Computed values

HSE06 gives FePd7 (Fm-3m, No. 225) ((110)-plane biaxial strain: +1.5%) a density of states within about 0.2 eV of the Fermi energy of 0.468 states/eV per atom, a near-EF spin polarization of -63.10 % and a largest on-site spin moment of 3.835 μB.
rSCAN gives YLuN2 (P-3m1) (at 16 GPa) (remark: doubtful: the gap is so narrow that the bands may be crossed or inverted) a computed lowest direct band-gap energy E_dir of 0.678 eV.
LDA gives Mn2Ga2Se5 (P-3m1, No. 164) (remark: not the ground state) an atomic volume of 21 Å^3/atom.
SevenNet-l3i5 (machine-learned potential) predicts that Al3BN2P2 (P3m1, No. 156) has a GH of 47.83 GPa, an E_VRH of 127.8 GPa, an elastic stiffness constant C11 of 189.4 GPa, an elastic stiffness constant C12 of 90.91 GPa, an elastic stiffness constant C13 of 89.75 GPa and an elastic stiffness constant C33 of 254.8 GPa.
EAM (force field) gives CoAgAl2 (Fm-3m, No. 225) (under 2.5 GPa pressure) an atomic volume of 15 Å^3/atom.
PBEsol gives orthorhombic barium titanate an atomic volume of 13 Å^3/atom. In the lab, BaTiO3 (Amm2) shows a volume of 12.87 Å³/atom (diffraction).
optB88-vdW predicts that a nanosheet of FeCoPI (+3% equibiaxial in-plane strain) (remark: doubtful) has an E_strain of 16.09 meV atom⁻¹ and an avg. in-plane σ2D (tension > 0) of 2.189 N/m.
HSE06 predicts that Ti2NiZn5 (I4/mmm) (-1% biaxial strain in the (110) plane) has a computed electronic band gap of 0.0 eV.
HSE06+D3(BJ) predicts that Zn2Sc2S2Se3 (P-3m1, No. 164) has an electron effective mass of 0.56 m_0.
PBEsol predicts that Ba2Cu2Cd2Te5 (C2/m, No. 12) has a formation energy from the elements of -0.8 eV per atom.
r2SCAN predicts that CuGeSiP3 (Cm) (Cm order with 57% unlike pairs) has a density of 3.853 g/cm³, an average nearest-neighbor distance ⟨dNN⟩ of 2.244 Å, a unit-cell parameter a of 6.501 Å, a b-axis lattice constant of 11.21 Å, a unit-cell edge length c of 6.459 Å and a conventional unit cell angle β of 109.6 deg.
PBEsol+DMFT predicts that Cr2InC (P6_3/mmc, No. 194) (lattice fixed to that of V2InC) has a computed electronic band gap of 0.0 eV.
r2SCAN predicts that RuRh8 (I4/mmm, No. 139) (+2% biaxial strain in (001), no Poisson relaxation) has an average nearest-neighbor distance ⟨dNN⟩ of 2.695 Å, a shortest bond length from Rh to its first coordination sphere of 2.686 Å and a longest Rh bond length in the first coordination shell of 2.779 Å.
MACE-MPA-0 (machine-learned potential) predicts that V3Mn4Si (Pmmm) has a formation energy from the elements of -0.4 eV per atom.
LDA gives ScFeC2 (Amm2, No. 38) (+1.6% biaxial strain in (001), no Poisson relaxation) a net magnetization of 0.2 Bohr magnetons per atom.
HSE06 gives PtFe4Ni3 (C2, No. 5) (remark: doubtful: it includes the strain energy of another functional's geometry) a formation energy from the elements of -0.2 eV per atom.
r2SCAN gives In2GaBNP3 (P1, No. 1) ((010)-plane biaxial strain: +2%) an electron effective mass of 0.13 m_0.
LDA gives C20H17N3O3 (P1, No. 1) (under 1 GPa pressure) (remark: doubtful) an electron effective mass of 4.16 m_0.
r2SCAN gives Sc2Hg3Sb4 (P-43m, No. 215) (+2.4% uniaxial deformation along [110]) a hole effective mass mh* harmonically averaged over directions of 0.133 m_0, an E_strain of 2.141 meV atom⁻¹ and a uniaxial stress (tension positive) of 0.916 GPa.
HSE06 predicts that CuFeBr2I2 (P1, No. 1) ((001)-plane biaxial strain: +2%) has a net magnetization of 0.0 Bohr magnetons per atom.
PBEsol predicts that Ca3Sc2O7 (I4/mmm, No. 139) (lattice fixed to that of Ba3Sc2O7) has a reflectivity at 589 nm of 2.761 %, a real refractive index (589 nm) of 1.379, an optical constant k at λ = 589 nm of 0.114, a real refractive index (193 nm) of 1.877 and an optical constant k at λ = 193 nm of 1.004.
r2SCAN+SOC gives Pd4Ag2ZnHg (P4/mmm, No. 123) a formation energy from the elements of -0.3 eV per atom.
OFR2 predicts that Al4NAsSb2 (P3m1) (on the lattice of Ga4NAsSb2) has a computed electronic band gap of 0.0 eV.
PET-OMat-S (machine-learned potential) gives Ni3Au2AgPb2 (Amm2, No. 38) an atomic volume of 19 Å^3/atom.